Benchmark for perovskite KMgF3

### Static dielectric constant
| source | value | notes |
|---|---|---|
| measured | 5.39 | single crystal, infrared reflectivity at room temperature |
| measured | 5.98 | - |
| r2SCAN+D3(BJ) | 5.968 | calculated |
| HSEsol | 6.53 | calculated |
| r2SCAN+rVV10 | 5.9 | calculated |
| DFT-r2SCAN | 6.15 | calculated |
| PBE0 | 6.65 | calculated |
| r2SCAN+D3(BJ)-ATM | 6 | calculated |
| revPBE+D3 | 6.7 | calculated |
| HSE06+D3 | 6.1 | calculated |
| DFT-PBEsol | 6.991 | calculated |
| DFT-PBE | 7.25 | calculated |
| DFT (LDA) | 6.63 | calculated |
| r2SCAN+D3 | 5.97 | calculated |
| DFT-HSE06 | 6.6 | calculated |
| B3LYP | 6.78 | calculated |

### C12
| source | value | notes |
|---|---|---|
| measured | 43.6 GPa | - |
| PBE0 | 41.7 GPa | calculated |
| HSEsol | 42.5 GPa | calculated |
| optB86b-vdW | 39.2 GPa | calculated |
| DFT-PBEsol | 39.78 GPa | calculated |
| DFT-PBE | 38.7 GPa | calculated |
| r2SCANh | 43.3 GPa | calculated |
| DFT-r2SCAN | 42.8 GPa | calculated |
| DFT-HSE06 | 42.1 GPa | calculated |
| PET-MAD-S 1.6 (machine-learned potential) | 42.88 GPa | calculated |
| DFT (LDA) | 46.88 GPa | calculated |
| PBE+D3 | 39.4 GPa | calculated |
| revPBE+D3 | 36.1 GPa | calculated |
| RPBE | 35.1 GPa | calculated |
| HSE06+D3 | 43 GPa | calculated |

### Lattice constant a
| source | value | notes |
|---|---|---|
| measured | 4.01 Å | perovskite, cubic or pseudocubic cell |
| measured | 3.99 Å | cubic perovskite |
| measured | 3.986 Å | diffraction |
| measured | 3.97 Å | cubic perovskite |
| r2SCAN+D4 | 3.973 Å | calculated |
| B3LYP | 4.022 Å | calculated |
| DFT-PBEsol | 3.988 Å | calculated |
| DFT-r2SCAN | 3.971 Å | calculated |
| PBE+D3 | 4.017 Å | calculated |
| HSE06+D3 | 3.959 Å | calculated |
| PBE0 | 4.004 Å | calculated |
| rev-vdW-DF2 | 4.011 Å | calculated |
| DFT (LDA) | 3.908 Å | calculated |
| SCAN | 3.956 Å | calculated |
| vdW-DF3-opt2 | 3.997 Å | calculated |
| DFT-PBE | 4.054 Å | calculated |
| revPBE+D3 | 4.047 Å | calculated |
| DFT-HSE06 | 4.005 Å | calculated |

### Mean speed of sound
| source | value | notes |
|---|---|---|
| measured | 4.29 km/s | 295 K, average sound velocity |
| DFT-r2SCAN | 4.46 km/s | calculated |

### C11
| source | value | notes |
|---|---|---|
| measured | 138.5 GPa | 298 K, ultrasonic pulse superposition |
| vdW-DF2 | 130 GPa | calculated |
| PBE0 | 136 GPa | calculated |
| optB86b-vdW | 137 GPa | calculated |
| DFT-PBE | 122.5 GPa | calculated |
| DFT (LDA) | 172.3 GPa | calculated |
| DFT-PBEsol | 140.5 GPa | calculated |
| revTPSS | 134 GPa | calculated |
| B3LYP | 131 GPa | calculated |
| DFT-HSE06 | 135 GPa | calculated |
| r2SCANh | 152 GPa | calculated |
| BLYP | 116 GPa | calculated |
| optB88-vdW | 139 GPa | calculated |
| vdW-DF-cx | 130 GPa | calculated |
| DFT-r2SCAN | 154.2 GPa | calculated |

### Electronic dielectric constant
| source | value | notes |
|---|---|---|
| measured | 1.85 | single crystal, infrared reflectivity at room temperature |
| measured | 2.04 | cubic perovskite |
| HSE06+D3 | 2 | calculated |
| r2SCAN+D3(BJ)-ATM | 2.03 | calculated |
| DFT-r2SCAN | 2.03 | calculated |
| r2SCAN+D3(BJ) | 2.033 | calculated |
| DFT-HSE06 | 1.98 | calculated |
| PBE0 | 1.98 | calculated |
| DFT-PBEsol | 2.116 | calculated |
| r2SCAN, on the r2SCAN+D4 structure | 2.03 | calculated |
| r2SCAN0 | 1.96 | calculated |
| PBE+D3(BJ) | 2.069 | calculated |
| BLYP | 2.04 | calculated |
| DFT-PBE | 2.071 | calculated |
| DFT (LDA) | 2.16 | calculated |
| PBE+D3 | 2.08 | calculated |

### Poisson's ratio
| source | value | notes |
|---|---|---|
| measured | 0.233 | cubic perovskite, 293 K, Hill average of single-crystal elastic constants, ultrasonic pulse |
| measured | 0.234 | cubic perovskite, 298 K, Hill average of single-crystal elastic constants, ultrasonic pulse |
| revTPSS | 0.222 | calculated |
| PBE0 | 0.232 | calculated |
| DFT-HSE06 | 0.233 | calculated |
| revPBE+D3 | 0.223 | calculated |
| revPBE | 0.229 | calculated |
| optB86b-vdW | 0.227 | calculated |
| LAK | 0.233 | calculated |
| DFT (LDA) | 0.244 | calculated |
| rev-vdW-DF2 | 0.228 | calculated |
| WC | 0.232 | calculated |
| SCAN | 0.23 | calculated |
| optB88-vdW | 0.23 | calculated |
| DFT-PBE | 0.234 | calculated |
| DFT-PBEsol | 0.235 | calculated |

### Longitudinal speed of sound
| source | value | notes |
|---|---|---|
| measured | 6.683 km/s | cubic perovskite, 298 K, Hill average of single-crystal elastic constants, ultrasonic pulse |
| measured | 6.62 km/s | perovskite structure, polycrystal |
| measured | 6.669 km/s | perovskite, single crystal, 293 K, Hill average of single-crystal constants, ultrasonic pulse |
| PET-OMAD-S (machine-learned potential) | 6.512 km/s | calculated |
| DFT-PBEsol | 6.576 km/s | calculated |
| PBE+D3(BJ) | 6.615 km/s | calculated |
| WC | 6.496 km/s | calculated |
| PET-MAD-S 1.6 (machine-learned potential) | 6.917 km/s | calculated |
| PET-OMat-S (machine-learned potential) | 6.426 km/s | calculated |
| DFT-r2SCAN | 6.889 km/s | calculated |
| DFT (LDA) | 6.947 km/s | calculated |
| DFT-PBE | 6.423 km/s | calculated |
| SevenNet-l3i5 (machine-learned potential) | 6.412 km/s | calculated |

### Bulk modulus
| source | value | notes |
|---|---|---|
| measured | 75.1 GPa | adiabatic |
| measured | 75.6 GPa | 298 K, ultrasonic pulse superposition |
| measured | 75 GPa | cubic perovskite, adiabatic |
| DFT (LDA) | 88.69 GPa | calculated |
| RPA, on the r2SCAN structure | 77.9 GPa | calculated |
| DFT-HSE06 | 73.2 GPa | calculated |
| r2SCAN, Reuss's bound at 300 K | 71.7 GPa | calculated |
| DFT-r2SCAN | 78.1 GPa | calculated |
| WC | 70.62 GPa | calculated |
| AFQMC | 79.25 GPa | calculated |
| LAK | 85.9 GPa | calculated |
| PET-MAD, Reuss's bound at 300 K, on a structure that the potential relaxed and DFT didn't | 74.4 GPa | calculated |
| DFT-PBEsol | 73.24 GPa | calculated |
| PBE0 | 73 GPa | calculated |
| DFT-PBE | 66.56 GPa | calculated |
| SevenNet-l3i5 (machine-learned potential) | 66.27 GPa | calculated |
| r2SCAN+rVV10 | 81 GPa | calculated |

### Debye temperature
| source | value | notes |
|---|---|---|
| measured | 557 K | cubic perovskite, 298 K, from elastic constants, from room-temperature elastic constants, Hill average, ultrasonic pulse |
| SevenNet-l3i5 (machine-learned potential) | 526.4 K | calculated |
| PET-OMAD-S (machine-learned potential) | 540.6 K | calculated |
| DFT-PBE | 527.1 K | calculated |
| DFT-PBEsol | 546.7 K | calculated |
| PET-MAD-S 1.6 (machine-learned potential) | 580.8 K | calculated |
| PBE+D3(BJ) | 549.9 K | calculated |
| WC | 541.1 K | calculated |
| DFT-r2SCAN | 579 K | calculated |
| PET-OMat-S (machine-learned potential) | 525.6 K | calculated |
| DFT (LDA) | 584.5 K | calculated |